Calculated properties

PBE gives GeO2 (P6422, hexagonal) a calculated Eg of 3.00 eV. Experimentally, GeO2 (rutile, P42/mnm) has a band gap of 4.6 eV (single crystal, spectroscopic ellipsometry).